hexagonal gallium monotelluride (P6_3/mmc), substitutional tin impurity at the tellurium site, site fraction 1/16 / N12-SX / calculated largest gap near E_F: 0.693 eV / calculated E_LUMO − E_HOMO: 0.693 eV [measured: GaTe (P63/mmc): smallest direct gap 1.45 eV (film, optical transmission)]
CrCu2S4, atomically thin sheet / r2SCAN / calculated largest gap near E_F: 0.458 eV / calculated E_LUMO − E_HOMO: 0.458 eV